GGA-PBEsol predicts that Sr(N3)2 [No. 70] has a high-frequency dielectric constant of 3.04.
GGA-PBE predicts that dysprosium gallium oxide (Dy3Ga5O12) [No. 230] has a high-frequency dielectric constant of 4.19.
B3LYP predicts that scheelite-type BaMoO4 [I41/a] has a high-frequency dielectric constant of 3.16.
r²SCANh predicts that rock-salt AgCl [Fm-3m] has a high-frequency dielectric constant of 4.22. In the lab, it shows an electronic permittivity of 3.92 (298 K).
GGA-PBEsol gives mercury indium telluride (HgIn2Te4) [No. 121] a high-frequency dielectric constant of 12.6. When it is measured, the electronic permittivity is 8.53 (defect stannite, single crystal, along c, 300 K, infrared reflectivity).
r²SCAN+rVV10 gives α-SnS [No. 62] a high-frequency dielectric constant of 12.4. In experiments on it, the electronic permittivity is 19 (single crystal, along b, 300 K, oscillator fit to polarised far-infrared reflectivity).
HSE06 hybrid DFT predicts that distorted inverse spinel LiCuVO4 (on the r2SCAN+U structure) (remark: on the structure from r²SCAN+U) has a high-frequency dielectric constant of 4.22.
GGA-PBEsol gives rock salt SrS a high-frequency dielectric constant of 4.85. In experiments on it, the electronic permittivity is 4.4 (rock-salt).
PBE+D3 predicts that rhombohedral B4C has a high-frequency dielectric constant of 8.28.
revPBE predicts that barium yttrium zinc oxide (BaY2ZnO5) [No. 62] has a high-frequency dielectric constant of 4.50.
r2SCAN meta-GGA gives CsCl-type CsBr [No. 221] (on the r2SCAN+D4 structure) a high-frequency dielectric constant of 2.89. Experimentally, it has an electronic permittivity of 2.78 (square of refractive index).
HSE06 hybrid DFT gives BeTe [F-43m] a high-frequency dielectric constant of 6.81. Experiment gives it an electronic permittivity of 7 (zinc blende, 298 K, infrared reflection).
GGA-PBE gives monoclinic Na3AlF6 a high-frequency dielectric constant of 1.88.
DFT-LDA predicts that green phase BaTm2CuO5 has a high-frequency dielectric constant of 8.67.
PBE0 gives BaGa2Ge2O8 [No. 14] a high-frequency dielectric constant of 2.73.
HSE06+D3 gives Na2MoO4 [Fd-3m] a high-frequency dielectric constant of 2.75.
r²SCAN+rVV10 with independent particles and G0W0's gap predicts that rock salt RbCl (on the r2SCAN+rVV10 structure) has a high-frequency dielectric constant of 2.19. When it is measured, the electronic permittivity is 2.18 (rock-salt, 300 K).
PBE+D3 gives barium gadolinium zinc oxide (BaGd2ZnO5) [No. 62] a high-frequency dielectric constant of 4.83.
revPBE gives neodymium aluminum oxide (NdAlO3) [No. 167] a high-frequency dielectric constant of 4.54.
revPBE predicts that rock salt AgBr [No. 225] has a high-frequency dielectric constant of 5.54. In experiments on AgBr (Fm-3m), the electronic permittivity is 4.65 (optical dielectric constant).
r²SCAN with independent particles and r²SCAN's gap predicts that rock salt LiBr [No. 225] (on the r2SCAN structure) has a high-frequency dielectric constant of 3.40. When LiBr (Fm-3m) is measured, the electronic permittivity is 3.19 (square of refractive index, labelled sodium D line).
GGA-PBEsol predicts that galena (PbS) [No. 225] (on the r2SCAN+rVV10 structure) (remark: on the structure from r²SCAN+rVV10) has a high-frequency dielectric constant of 18.7. When PbS (Fm-3m) is measured, the electronic permittivity is 17.2 (NaCl type, 300 K).
HSE06 hybrid DFT gives TmFeO3 [Pnma] (on the r2SCAN+D3 structure) (remark: on the structure from r²SCAN+D3) a high-frequency dielectric constant of 4.94.
HSE06+D3 predicts that Ba2ZnWO6 [Fm-3m] has a high-frequency dielectric constant of 4.30.
GGA-PBE predicts that tetragonal BaWO4 has a high-frequency dielectric constant of 3.37.
RPBE predicts that weissbergite (TlSbS2) [No. 2] has a high-frequency dielectric constant of 5.51. Experiment gives it an electronic permittivity of 10.732 (300 K, refractive index dispersion).
r²SCAN+D3 predicts that KTP-type TlTiO(PO4) (remark: D3 may have made this false) has a high-frequency dielectric constant of 4.24.
revPBE+D3 predicts that cubic FeS2 has a high-frequency dielectric constant of 19.4. In the lab, FeS2 (Pa-3) shows an electronic permittivity of 19.8 (298 K).
GGA-PBE predicts that diamond cubic Si has a high-frequency dielectric constant of 13.0. As measured, it has an electronic permittivity of 12 (rounded value).
r²SCAN0 predicts that rock salt PbSe [No. 225] has a high-frequency dielectric constant of 14.5. Experimentally, it has an electronic permittivity of 25.2 (298 K).
BLYP gives B1 LiH a high-frequency dielectric constant of 3.92. Experiment gives LiH (Fm-3m) an electronic permittivity of 3.6 (NaCl type, infrared reflectivity oscillator fit).
B3LYP predicts that dolomite CaMg(CO3)2 has a high-frequency dielectric constant of 2.56.